Na4OCl2 (I4/mmm) by SevenNet-l3i5 (machine-learned potential) -> volume 20.6 Å³/atom
GaAl3InCuO8 (R3m) by SevenNet-0 (machine-learned potential) -> volume 10.5 Å³/atom
Ag4SiGeTe6 (Cm) by DFT-r2SCAN -> volume 31.0 Å³/atom
Cd4HgSSe4 (R3m), -0.8% biaxial strain in the (0001) plane by DFT-HSE06 -> volume 28.1 Å³/atom
Mo2SnS5Se (Cm) by rVV10 -> volume 21.2 Å³/atom
ZrYF6 (Fm-3m) by DFT (LDA) -> volume 18.5 Å³/atom
AlInPAs (Pmm2), uniaxial strain ε = +0.75% along [001] by DFT-PBEsol -> volume 24.1 Å³/atom
body-centered tetragonal indium by DFT-PBEsol -> volume 25.5 Å³/atom; vs measured: volume 26.02 Å³/atom (diffraction)
Pb4SnS3Se2 (Imm2), -1% biaxial strain in the (100) plane by DFT (LDA) -> volume 25.4 Å³/atom
CdPt2Fe (P4/mmm) by SOGGA -> volume 14.9 Å³/atom
TiMo3B4 (Pmm2) by optB86b-vdW -> volume 10.3 Å³/atom
CaBa4O5 (I4/m) by HSEsol+SOC -> volume 19.1 Å³/atom